{"compound": "rhombohedral WTi3C4", "space_group": "R-3m", "system": "hafnium at the titanium position (Hf_Ti) (site 2 of 2), 1 in 12", "method": "PBE", "substitution energy E_sub [eV]": 0.1}
{"compound": "PbCl2-type barium iodide", "system": "(001) surface plane, 10.6 Å film", "method": "PBEsol", "avg. NN distance rNN [Å]": 3.424, "z_max − z_min of the slab's atomic positions [Å]": 10.36, "minimum distance between any two atoms [Å]": 3.424}
{"compound": "trigonal ferric chloride (FeCl3)", "space_group": "P312", "method": "PBEsol", "highest spin moment of any atom [Bohr magnetons]": 3.898, "measured": "FeCl3 (rhombohedral): ordered moment 4.3 μB (for Fe, neutron diffraction)"}
{"compound": "BiSbSeTe2", "space_group": "R3m", "method": "LDA", "cell volume per atom [A^3/atom]": 30}
{"compound": "LuLaB8", "space_group": "Pmc21", "method": "MACE-MPA-0 (machine-learned potential)", "isotropic shear modulus μ (Hill approximation) [GPa]": 122.5, "E_VRH [GPa]": 301.0}
{"compound": "WMoSe4", "space_group": "P-6m2", "system": "Ta substituting for W, 1 in 4", "method": "r²SCAN", "remark": "doubtful: the moment doesn't fit the electron count, so bands are partly filled on this k-mesh", "total spin moment per cell [Bohr magnetons]": 0.625, "highest spin moment of any atom [Bohr magnetons]": 0.123}
{"compound": "monoclinic ordered W0.5Mo0.5Si2", "space_group": "C2/m", "system": "(100) surface plane, 12.2 Å film", "method": "RPBE", "remark": "doubtful: it includes the strain energy of another functional's geometry", "surface energy per unit area [J/m2]": 2.2}
{"compound": "monoclinic ordered Al0.25Ga0.75N", "space_group": "Cm", "system": "(010) surface plane, 6.3 Å film", "method": "HSEsol", "theoretical E_gap [eV]": 3.3, "measured": "Al0.25Ga0.75N (alloy, P63mc): band gap 3.95 eV (film, 106 nm, 300 K, spectroscopic ellipsometry)"}
{"compound": "SrPbGe2O6", "space_group": "P4/mmm", "method": "PBEsol", "remark": "doubtful: the average over energy may be far from the value at the Fermi level itself, and can even change the other way", "electronic DOS in a window of about ±0.4 eV centered on the Fermi energy [states/eV per atom]": 0.018}
{"compound": "cubic aluminum nitride (AlN)", "space_group": "Fm-3m", "system": "(110) surface plane, 12.9 Å film", "method": "PBE0@PBE", "EA [eV]": 2.8, "measured": "AlN (P63mc): electron affinity 1.9 eV"}
{"compound": "tetragonal ordered Ca3AsI1.5Br1.5", "space_group": "P-4m2", "method": "PBEsol", "mass density [g cm⁻³]": 3.877, "avg. NN distance rNN [Å]": 2.951, "lattice parameter a [Å]": 6.012, "c-axis lattice parameter [Å]": 11.98, "average distance between I and its 4 nearest neighbours [Å]": 3.039}
{"compound": "tetragonal Fe2CoPd", "space_group": "P4/mmm", "system": "(110) surface plane, 7.8 Å film", "method": "PBE", "surface energy per unit area [J/m2]": 2.0}
{"compound": "monoclinic ordered Si0.5Ge2.5N4", "space_group": "Pm", "system": "neutral oxygen interstitial (O_i), 28-atom cell", "method": "HSE06@PBE", "theoretical largest eigenvalue gap in the neighborhood of the Fermi level [eV]": 3.465, "theoretical energy gap between occupied and unoccupied states [eV]": 3.465}
{"compound": "cubic yttrium fluoride (YF3)", "space_group": "Pm-3m", "method": "PBE", "electron effective mass m* [m₀]": 0.56}
{"compound": "In6P5As", "space_group": "C222", "method": "r²SCAN", "lattice parameter a [Å]": 5.943, "cell parameter along the b axis [Å]": 17.80, "c-axis lattice parameter [Å]": 5.943}
{"compound": "cubic ruthenium ditelluride", "method": "PBEsol", "electronic DOS in a window of about ±0.4 eV centered on the Fermi energy [states/eV per atom]": 0.613}